Computed values

Crystal; Symmetry; Case; Theory; Remark; E_form [eV/atom]; experiment
spinel Si3N4; -; -; revPBE+D3(BJ); doubtful: it includes the strain energy of another functional's geometry; -1.2; formation enthalpy -776 kJ/mol (powder, oxide melt drop solution calorimetry)
Hf4S5Te3; Cm, monoclinic; -; r²SCAN; doubtful: it includes the strain energy of another functional's geometry; -1.5; -
HfNb4N5; I4/mmm; -; MACE-MPA-0 (machine-learned potential); -; -1.2; -
Pb2ZrHfO6; Fm-3m, cubic; -; revPBE; doubtful: it includes the strain energy of another functional's geometry; -2.3; -
Rb2AuInI6; Fm-3m, cubic; -; WC; -; -0.9; -
Pt3TeSe5; P31m, trigonal; -; LDA; doubtful: it includes the strain energy of another functional's geometry; -0.3; -
Cr5FeAs3; Imm2; -; PBE; -; 0.0; -
NaLaCu10; P6/mmm, hexagonal; -; optB88-vdW; doubtful: it includes the strain energy of another functional's geometry; -0.1; -
BaAl2HfO6; P4/mmm; -; PBEsol; -; -3.0; -
ZrNbTi2Ge2Si6; C2, monoclinic; -; PBEsol; -; -0.6; -
PbVO2Se; P4/mmm, tetragonal; -; PBE; -; -1.2; -
InAlSe3; P63/mmc, hexagonal; -; PBEsol; -; -0.5; -
BiSbTe4; Pmn21; -; PBE+D3(BJ); -; 0.0; -
Ta2NbW2C5; C2/m, monoclinic; -; PBEsol; -; -0.3; -
BaMn2Al2O6; I-42m; -; PBE+U; -; -2.6; -
SnAsSe; -; two-dimensional (2D) nanosheet; PBE+D3(BJ); -; 0.0; -
AlNbCo6; P4/mmm, tetragonal; -; LDA; -; -0.3; -
2H-GaSb; -; initially wurtzite; PET-MAD-S 1.6 (machine-learned potential); -; -0.2; GaSb (F-43m): formation enthalpy -41.8 kJ/mol, or -0.217 eV/atom (298 K)
AlBSb2; Pmma, orthorhombic; -; WC; doubtful: it includes the strain energy of another functional's geometry; 0.7; -
ZrPdSi2; Pmc21, orthorhombic; -; PET-MAD-S 1.6 (machine-learned potential); -; -0.5; -
Na3SbAs2Cl2; Fmm2, orthorhombic; -; r²SCAN+D3(BJ); doubtful: it includes the strain energy of another functional's geometry; -0.9; -
RuCrO4; Pc, monoclinic; -; PBE+U; -; -1.8; -
Hf2N2Te; P-3m1, trigonal; -; LDA; doubtful: it includes the strain energy of another functional's geometry; -1.7; -
Ba2GaTaN4; P4mm; -; vdW-DF-C09; doubtful: it includes the strain energy of another functional's geometry; -1.2; -
W3MoS8; Pmm2, orthorhombic; -; rev-vdW-DF2; -; -1.0; -
Al2Mn; Fm-3m, cubic; -; PET-OMat-S (machine-learned potential); -; 0.1; -
Ta4AlTe4Se4; F-43m; -; PBEsol; -; -0.6; -
Sr3HfMn2O9; P4/mmm, tetragonal; -; PBE; not the ground state; -2.6; -
NaSbSeTe; P3m1, trigonal; -; PBEsol; -; -0.3; -
Ti7V; P-6m2, hexagonal; -; BLYP; doubtful: it includes the strain energy of another functional's geometry; 0.1; -
GaAl; Cmmm, orthorhombic; -; LDA; doubtful: it includes the strain energy of another functional's geometry; 0.0; -
Ag5CuSn2; Pmm2, orthorhombic; -; PET-OMat-S (machine-learned potential); -; 0.0; -